GeAsSe (Pnna) by HSE06+D3 → computed energy band gap 2.0 eV
tetragonal SrSc18Hf5N24 (I4/mmm, No. 139) by r2SCAN → γ (most stable face and termination) 1.09 J/m2
monoclinic Ti4Co7Si4 (C2/c, No. 15) by r2SCAN → minimum swap energy ΔE_swap over pairs of unlike atoms 2.22 eV
tetragonal In2AsSe (P4/mmm, No. 123) by r2SCAN → formation enthalpy -0.4 eV atom⁻¹
hexagonal Rb2Zr21O6N18 (P-62m, No. 189) by r2SCAN → formation enthalpy -2.2 eV atom⁻¹
triclinic GaNb7O12 (P-1, No. 2) by r2SCAN → B_0 157 GPa
cubic La (lanthanum) (Fm-3m, No. 225) by PBEsol → density 6.69 g cm⁻³, decomposition energy (negative if stable) 58 meV per atom, density of states at the Fermi energy 1.70 per eV per atom; vs lab value: La (α hcp, P63/mmc): density 6.174 g/cm³ (293 K, X-ray)
monoclinic Cu3AuZn2 (C2/m, No. 12) by r2SCAN → formation enthalpy -0.1 eV atom⁻¹
monoclinic PbHfGe4O12 (C2/m, No. 12) by r²SCAN+rVV10 → total magnetic moment per atom 0.0 Bohr magnetons per atom
Mg2Zr5N8 (F222) by r2SCAN → density 5.48 g cm⁻³, decomposition energy (negative if stable) 45 meV per atom, cohesive energy per atom 6.34 eV atom⁻¹
monoclinic In8Ga3N11 (P2_1, No. 4) by r2SCAN → computed direct gap E_g^dir 0.50 eV
tetragonal NaMgTaIr (P4/nmm, No. 129) by r2SCAN → B_0 44 GPa
tetragonal LiAlSiTe4 (I-4, No. 82) by HSE06 → computed direct gap E_g^dir 2.63 eV, computed band gap with SOC 1.71 eV
monoclinic Al2Si2O7 (P2_1/c, No. 14), F_{i} center by the study of a defect (r²SCAN, against HSE06's band edges) → defect formation energy at mid-gap under the most favorable growth conditions 3.10 eV, F_i formation energy (E_F at midgap, elemental F reference) -0.05 eV
rhombohedral Ba2AsF (R-3m, No. 166) by HSE06+D3 → total magnetic moment per atom 0.0 Bohr magnetons per atom
monoclinic LaYGaN3 (C2/c, No. 15) by r²SCAN+rVV10 → total magnetic moment per atom 0.0 Bohr magnetons per atom
trigonal Ca4ThGe3 (P-31m, No. 162) by r2SCAN → atomic volume 28 A^3/atom
hexagonal Sm2IrB3 (P6/mmm, No. 191) by r2SCAN (remark: 4f moments left out) → total magnetic moment per atom 0.0 Bohr magnetons per atom
Na2Ba3HgPo2Te2 (R-3m) by r²SCAN+rVV10 → density 5.90 g cm⁻³, decomposition energy (negative if stable) 37 meV per atom, cohesive energy per atom 3.42 eV atom⁻¹
Zn4B6O13 (I-43m) by HSE06 → computed direct gap E_g^dir 5.70 eV; vs lab value: band gap 5.71 eV (UV cutoff edge in transmission)
monoclinic KSc3Ta2W2O16 (010) (P2/c, No. 13) by r2SCAN → semilocal IP 7.24 eV, CBM depth below vacuum (semi-local functional) 3.40 eV
hexagonal BaSc21B24Sb6N6 (P-62m, No. 189) by PBEsol → density 4.67 g cm⁻³, decomposition energy (negative if stable) 39 meV per atom, density of states at the Fermi energy 0.30 per eV per atom
tetragonal Li2Ni2Al3 (001) (I4/mmm, No. 139), treated as non-magnetic by r2SCAN → electron work function 2.8 eV
Ca12Al14O33 (P1) by HSE06 → computed direct gap E_g^dir 4.26 eV; vs lab value: Ca12Al14O33 (I-43d): optical gap 5.0 eV (approximate value, undoped insulating)